{"compound": "Na3Li(SO4)2·6H2O", "space_group": "R3c", "method": "r²SCAN+D4", "unit cell dimension a [Å]": 8.333, "c-axis lattice parameter [Å]": 29.886, "lab value": "a = 8.44, c = 30.19 Å"}
{"compound": "O3-VLiO2", "method": "HSE06", "unit cell dimension a [Å]": 2.915, "c-axis lattice parameter [Å]": 14.520, "lab value": "a = 2.83, c = 14.87 Å (O3)"}
{"compound": "potassium copper indium selenide (K2CuIn3Se6)", "space_group": "C2/c", "method": "vdW-DF-cx", "unit cell dimension a [Å]": 11.473, "b-axis length [Å]": 11.479, "c-axis lattice parameter [Å]": 21.408, "β [degrees]": 97.88}
{"compound": "beta-Na2S2", "method": "BEEF-vdW", "unit cell dimension a [Å]": 4.499, "c-axis lattice parameter [Å]": 10.366, "lab value": "a = 4.494, c = 10.228 Å (X-ray rotation and powder photographs)"}